How well do first-principles methods describe Ag2Co3(P2O7)2 (P-1)?

Volume
- experiment: 11.50 Å³/atom (diffraction)
- calculated, r2SCAN+U: 11.44 Å³/atom